orthorhombic Ga3In2BSb6 [No. 25] by optB88-vdW => volume 30.5 Å³ per atom
rhombohedral ReZnO3 [No. 148] by GAM => volume 10.9 Å³ per atom
tetragonal Ga2Se2Te [No. 109], -4.5% biaxial strain in the (110) plane by PET-MAD-S 1.6 (machine-learned potential) => volume 27.4 Å³ per atom [measured: unstrained Ga2Se2Te (I41md): volume 28.26 Å³/atom (diffraction)]
trigonal YCdRbBr6 [No. 149] by optB88-vdW (remark: doubtful: it relaxed to a cell whose proportions differ from the given one's by over 8%) => volume 36.8 Å³ per atom
Co2NbV [P4/mmm] by r2SCAN => volume 12.6 Å³ per atom
tetragonal ordered Cd0.25Zn0.75S [No. 115] by Stillinger-Weber (force field) => volume 21.0 Å³ per atom
monoclinic ordered Ga0.5Al0.5BN2 [No. 6], +3% biaxial strain in the (010) plane by PET-OMat-S (machine-learned potential) => volume 8.8 Å³ per atom
orthorhombic ordered Zr0.5Hf0.5GeO4 [No. 71], at 5 GPa by PET-OMat-S (machine-learned potential) => volume 11.1 Å³ per atom